When Y2O2S (P-3m1) is measured, the band gap is 4.8 eV. We ran HSE06@PBE on hexagonal Y2O2S (P-3m1) and found that its theoretical band gap is 4.20 eV. When GaBSb2 (P-4m2) is calculated with LAK, the volume is 24.4 Å³/atom.